First-principles data

Compound & Symmetry & System & Theory & Remark & Result & experiment \\
\hline
Mo2GaC MAX phase & P63/mmc & - & DFT-LDA & - & ΔHf -0.2 eV atom⁻¹ & - \\
ErAuAl4Si2 & R-3m & - & r²SCAN & - & B0 96 GPa & - \\
pyrochlore Y₂Pt₂O₇(1 1 0) & - & - & band alignment in G0W0 (on r²SCAN's bands) & - & G0W0 ionization potential of the most stable surface 6.45 eV; electron affinity χ at the G_0W_0 level 3.31 eV & - \\
Cr₂SiB₂ & No. 65 & - & r²SCAN & - & density 5.84 g cm⁻³; ΔE vs. competing phases 30 meV/atom; cohesion energy 5.13 eV atom⁻¹; total DOS at the Fermi energy 0.29 per eV per atom & - \\
Sr₂Al₂O₅ & No. 46 & - & r²SCAN (on a learned potential's structures, which DFT didn't relax again where its forces were small, with any size correction from that potential's own relaxations) & - & Em (Cu_i, lowest-barrier path) 1.064 eV & - \\
RbK3Li12Si4O16 & I4/m & - & GGA-PBEsol & - & ΔHf -2.4 eV atom⁻¹ & - \\
Sc₄P₃Te & No. 194 & - & r²SCAN+rVV10 & - & B0 95 GPa & - \\
Ge₅Se₆ & No. 12 & - & r²SCAN+rVV10 & - & volume per atom 22 Å³ per atom & - \\
MnNi7 & Fm-3m & - & r²SCAN+rVV10 & - & maximum magnetic moment on an individual atom 3.48 μB; μ0M 1.16 T; magnitude of the spin polarisation P at the Fermi energy 67 %; energy by which FM order is favored over the best competing order 87 meV per magnetic atom & - \\
Y₁₂Co₅Ga & No. 71 & point defect Va_Y⁰, Y-rich conditions & r²SCAN & - & defect formation enthalpy ΔHf 2.3 eV & - \\
Mn₃Fe₂Ge₃ & No. 193 & - & r²SCAN & - & average energy of a set of vacancies 0.79 eV & - \\
Fe₃Pd₁₃ & No. 38 & - & r²SCAN & - & B0 182 GPa & - \\
HgGaSbTe(10-11) & No. 160 & - & r²SCAN & - & surface energy γ 0.4 J m-2 & - \\
Ag₄MgZn₇In₄Te₁₆ & No. 82 & - & HSEsol & - & calculated Eg 1.6 eV & - \\
PbBi₆Te₁₀ & No. 166 & - & r²SCAN+rVV10 & - & ΔHf -0.3 eV atom⁻¹ & formation enthalpy -333 kJ/mol (298 K) \\
cubic perovskite lead hafnate & - & - & HSE & - & calculated smallest valence-to-conduction band separation at the same k-point 3.50 eV; density 10.21 g cm⁻³; ΔE vs. competing phases 79 meV/atom & PbHfO3 (perovskite, Pbam): band gap 3.4 eV (optical measurement) \\
Ba₂VO(PO₄)₂ & No. 15 & - & r²SCAN+U & - & volume per atom 15 Å³ per atom & Ba2VO(PO4)2 (C2): volume 15.30 Å³/atom (diffraction) \\
Ba₈ZrW₁₆O₅₁(TeO₃)₇ & No. 8 & - & r²SCAN & - & ΔHf -2.4 eV atom⁻¹ & - \\
Ca₁₂Fe₈Zr₈SnSi₃O₄₈ & No. 82 & - & r²SCAN+U & - & magnetic moment 0.0 μB per atom & - \\
Hf₂TiO₆ & No. 136 & - & r²SCAN+rVV10 & - & crystal elongation from the Wulff construction 1.37; ECS flatness 1; fraction of the Wulff shape covered by the predominant {hkl} family 53 %; surface energy weighted by Wulff facet area fractions 1.38 J m-2; E_f of a 5 nm nanoparticle -3.511 eV atom⁻¹; sphericity of the Wulff shape 0.902 & - \\
Sc₁₂MgCo₅ & No. 71 & - & r²SCAN & the magnetic order is undecided & magnetic moment 0.0 μB per atom & - \\
Bi₃Mn₂O₆Cl & No. 13 & - & r²SCAN+U+rVV10 & - & calculated Eg 2.0 eV & - \\
VMo₄Si₃(3 0 1) & No. 140 & - & r²SCAN & - & work function 4.4 eV & - \\
NiSi₆₄ & No. 166 & - & r²SCANh & - & calculated Eg 0.9 eV & - \\
Ca5Ga6O14 & Cmc21 & neutral O vacancy & r²SCAN & - & ΔM_tot per vacancy 0.00 μB & - \\
stannite Cu2CdSiTe4 & I-42m & - & r²SCAN & - & γ_(001) for the most stable termination 0.316 J m-2 & - \\
CuSn₂As₃ & No. 9 & - & r²SCAN+rVV10 & - & crystal elongation from the Wulff construction 1.05 & - \\
Cu3As & Pm-3m & (111) surface & the study of adsorption in HSE06 (starting from r²SCAN's structures) & - & S adsorption energy (HSE06) -0.325 eV & - \\
Sc4TaN5 & P63/mmc & (10-12) surface & r²SCAN+rVV10 & - & surface energy γ 2.8 J m-2 & - \\
Mg₃MoO₆ & No. 146 & point defect Agᵢ & r²SCAN & with one Mg atom pushed out of its site & single-atom silver binding energy in the host -3.46 eV; effective volume of one added silver atom 17.7 Å³ & - \\
holmium aluminate & No. 62 & - & r²SCAN & 4f moments left out & magnetic moment 0.0 μB per atom & - \\
InVCl₃(0001) & No. 148 & - & the study of adsorption in HSE06 (starting from r²SCAN+rVV10's structures) & - & E_ads of CO (HSE06) 0.02 eV & - \\